GGA-PBEsol predicts that GdAuOSe in P4/nmm has an orientationally averaged effective hole mass (harmonic average) of 0.263 m_0 and a largest local spin magnetic moment μ_spin of 6.840 μB. r²SCAN predicts that In3AlP2Sb2 in Amm2 has a mean atomic volume of 28.7 Å³/atom. MACE-MPA-0 (machine-learned potential) gives Zr2CoPtCu2Ga2 in P-4m2 (remark: doubtful: it relaxed to a cell whose proportions differ from the given one's by over 8%) a formation energy of -0.49 eV atom⁻¹. PET-OMat-S (machine-learned potential) gives AgZn2GaSe4 in Pm a mean atomic volume of 24.9 Å³/atom. SOGGA11 gives SnCd3Se4 in I4/mmm ((001) biaxial strain, ε = -1%) a mean atomic volume of 23.3 Å³/atom. HSE06+D3(BJ) predicts that Mo3Se4Te2 in P3m1 (remark: doubtful: it includes the strain energy of another functional's geometry) has a formation energy of -0.55 eV atom⁻¹. r2SCAN+D3(BJ) predicts that BaSr2Ca3 in P4/mmm ((100) biaxial strain, ε = -2%) has a calculated energy band gap of 0.00 eV. LDA gives MnSe in P63/mmc (↑↑↓↓) a magnetic moment of 0.00 μB/atom. r2SCAN-L gives Ba5SrTi4O14 in Amm2 (at 4.5 GPa) (remark: doubtful) an orientationally averaged effective hole mass (harmonic average) of 1.450 m_0. HSE12s predicts that LaHfNbO6 in P312 has a m_e* of 1.50 m_0. r²SCAN predicts that Mn7Fe in Fm-3m has a bulk elastic modulus of 293 GPa. r²SCAN predicts that Cd3BeS2Te2 in Pm ((001) biaxial strain, ε = +1.5%) has a m_e* of 0.16 m_0. r2SCAN+D3(BJ) predicts that CaSbTe2F in P4/nmm has a mean atomic volume of 26.5 Å³/atom. rev-vdW-DF2 predicts that MgSn5O6 in P4mm ((001) biaxial strain, ε = +2%) has an orientationally averaged effective hole mass (harmonic average) of 1.480 m_0, a strain energy per atom of 6.766 meV atom⁻¹ and a direction-averaged in-plane stress σ_ip (positive for tension) of 3.065 GPa. SevenNet-l3i5 (machine-learned potential) gives LaFe4Al8 in I4/mmm (-2.25% biaxial strain in the (001) plane) a strain energy per atom of 10.76 meV atom⁻¹ and a direction-averaged in-plane stress σ_ip (positive for tension) of -5.013 GPa. LDA gives PbO in P4/nmm a Hill shear modulus of 19.97 GPa, a Young's modulus (Voigt–Reuss–Hill average) of 51.92 GPa, a C11 of 136.3 GPa, a C12 of 41.96 GPa, a C13 of 15.88 GPa and a C33 of 42.19 GPa. PBEsol+SOC gives LiFeBr2I2 in C2 a largest local spin magnetic moment μ_spin of 3.584 μB and a maximum magnitude of the site-projected orbital moment of 0.098 μB. r2SCAN+SOC gives Ca2VO4 in Pbam (no spin) (remark: doubtful: the run may have ended in a false, metastable or unconverged electronic or spin state) a ΔE with respect to the FM-initialized state of 36.39 meV per V atom. MACE-MPA-0 (machine-learned potential) gives ZnGeSe3 in R-3 a C44 of 2.04 GPa and a VRH Poisson's ratio of 0.350. GGA-PBEsol predicts that Ti6Nb3FeIr2 in Cmmm has a mean atomic volume of 15.3 Å³/atom. rev-vdW-DF2 predicts that Cu3CdSn2O6 in P4mm has a formation energy of -0.88 eV atom⁻¹. r²SCAN gives Nb7C2N5 in Immm (Immm configuration, 43% heteroatomic pairs) a ρ_calc of 8.099 g/cm^3, a nearest-neighbor distance averaged over all atoms of 2.190 Å, an a-axis lattice constant of 3.123 Å, a unit-cell edge length b of 4.398 Å and a lattice parameter c of 22.23 Å. MS2 predicts that SnZn4Se5 in I-4m2 (remark: doubtful: it includes the strain energy of another functional's geometry) has a formation energy of -0.50 eV atom⁻¹. vdW-DF gives ZnSiO3 in Cmcm a mean atomic volume of 8.9 Å³/atom. In experiments on ZnSiO3 (C2/c), the volume is 11.05 Å³/atom (diffraction). r2SCAN+SOC gives infinite-layer GdNiO2 a magnetic moment of 1.98 μB/atom. optB88-vdW predicts that scheelite-type BaWO4 (remark: doubtful) has an orientationally averaged effective hole mass (harmonic average) of 3.220 m_0. GGA-PBEsol gives CeSi in Pnma (+1.6% strain applied along the [010] axis) an a-axis lattice constant of 8.030 Å, a unit-cell edge length b of 3.896 Å, a lattice parameter c of 5.730 Å, a ρ_calc of 6.232 g/cm^3, a nearest-neighbor distance averaged over all atoms of 2.734 Å and a shortest bond length from Ce to its first coordination sphere of 2.997 Å. Measurements on CeSi (Pnma) find a = 8.3, b = 3.955, c = 5.952 Å (diffraction, on the paper's own axes). Measurements on unstrained CeSi (Pnma) find a density of 5.694 g/cm³ (X-ray). HSE12 predicts that Mg3Pd4Ga2 in P-3m1 has an average DOS within approximately ±0.2 eV of the Fermi level of 0.276 states/eV per atom. GGA-PBEsol predicts that Al5P2AsSb2 in I-4m2 has a mean atomic volume of 24.2 Å³/atom. GGA-PBEsol predicts that GeSe2 in Pbcn has a mean atomic volume of 22.7 Å³/atom. SCAN predicts that BaMgPb in P4/nmm has a mean atomic volume of 34.0 Å³/atom. r2SCAN+D3(BJ) predicts that HfSe3 in P21/m ((001) biaxial strain, ε = -3%) (remark: doubtful: the smearing may have much effect on the result) has a reflectance (589 nm) of 33.73 %, a n(589 nm) of 3.340 and a k (589 nm) of 1.151.